PdTe2 [P-3m1], -3% uniaxial strain along [11-20] by PBEsol -> cell parameter a 4.042 Å, cell length c 5.137 Å, calculated density 8.437 g cm⁻³, average nearest-neighbor distance 2.691 Å, shortest Te–neighbor distance in the first coordination shell 2.691 Å, distance from Te to its farthest first-shell neighbor 2.691 Å [experiment: unstrained PdTe2 (Cd(OH)2 (C6) type, P-3m1): density = 8.3 g/cm³ (single crystal, X-ray density); unstrained PdTe2 (P-3m1): a = 4.03, c = 5.12 Å]
B2NP [P-4m2] by LDA -> electron band mass 0.24 m_e
ordered Cd0.5Zn0.5S [P-4m2], under biaxial strain of +2.4% in the (001) plane by GW (G0W0@PBE) -> calculated E_g (direct) 2.402 eV
ordered Ta0.5Nb0.5Mo [Fm-3m] by PBEsol (remark: without LO-TO splitting) -> maximum zone-center phonon frequency (no LO-TO splitting) 250 cm-1
palladium ruthenium germanide PdRuGe [F-43m] by PBEsol (remark: without LO-TO splitting) -> maximum zone-center phonon frequency (no LO-TO splitting) 256 cm-1
rubidium sodium rhodium fluoride Rb2NaRhF6 [Fm-3m] by LDA (VWN) -> calculated E_g (direct) 1.784 eV
c-boron nitride, under biaxial strain of -1.5% in the (001) plane by PBE+D3 -> elastic strain energy 7.848 meV per atom, mean in-plane normal stress in the tension-positive convention -14.07 GPa
ordered Mg0.5Zn0.5Se [P3m1] by HSE06 -> calculated energy gap 2.81 eV
zinc blende gallium phosphide [F-43m], under biaxial strain of -1.5% in the (001) plane by PBEsol -> calculated density 4.237 g cm⁻³, average nearest-neighbor distance 2.341 Å, shortest Ga–neighbor distance in the first coordination shell 2.341 Å, distance from Ga to its farthest first-shell neighbor 2.341 Å, out-of-plane strain normal to (001) 1.327 % [experiment: unstrained GaP (zincblende, F-43m): density = 4138 kg/m³ (298 K)]
rock-salt ZrC [Fm-3m] by PBE -> density of states N(E) averaged over approximately E_F ± 0.4 eV 0.156 states/eV per atom
Sn2SiO4 [Fd-3m] by PBEsol (remark: without LO-TO splitting) -> maximum zone-center phonon frequency (no LO-TO splitting) 780 cm-1
AlB2-type TaB2 [P6/mmm] by LDA -> bulk modulus B 333 GPa [experiment: bulk modulus = 336.3 GPa (AlB2-type hexagonal, powder, equation of state from high-pressure X-ray diffraction)]
intermetallic Ir2RhAg [P3m1] by PBEsol (remark: without LO-TO splitting) -> maximum zone-center phonon frequency (no LO-TO splitting) 225 cm-1
CsCl-type IrAl, under biaxial strain of -0.5% in the (001) plane by optB86b-vdW (remark: doubtful) -> density of states N(E) averaged over approximately E_F ± 0.2 eV 0.261 states/eV per atom, average Fermi velocity 3.733 10⁵ m/s
AlB2-type lutetium diboride by r2SCAN -> bulk modulus B 182 GPa
strontium magnesium nitride SrMg2N2 [P-3m1] by PBEsol -> m_h* (harmonic average over directions) 0.471 m_e
In3As2Sb [I-4m2] by PBEsol -> calculated energy gap 0.00 eV
Al2AsSb [P-4m2], +2% biaxial strain in the (001) plane, other dimensions held by PET-OMat-S (machine-learned potential) -> elastic strain energy 8.264 meV per atom, mean in-plane normal stress in the tension-positive convention 2.361 GPa
intermetallic NiRh3Al4 [Im-3m] by PET-OMAD-S (machine-learned potential) -> Hill shear modulus 74.23 GPa, E_VRH 196.2 GPa, highest Gamma-point phonon wavenumber of the calculated cell 349.2 cm-1, excess enthalpy over a mechanical mixture of Pm-3m NiAl and Pm-3m RhAl 22.78 meV per atom, Poisson's ratio (Hill) 0.321
hafnium tin selenide HfSnSe4 [I-4], at the lattice parameters of HfSnS4 by PBEsol -> calculated E_g (direct) 1.258 eV
tin lead oxide SnPb3O8 [Immm] by PBE+D3 -> V/N 14.3 Å^3/atom
ordered Ga0.5Al0.5Sb [P-4m2] by PET-OMat-S (machine-learned potential) -> V/N 30.1 Å^3/atom
L12 Pt3Sn [Pm-3m] by revTPSS -> calculated energy gap 0.00 eV
C15 HfZn2 [Fd-3m] by r2SCAN -> intrinsic resistivity at 300 K 55.7 μΩ·cm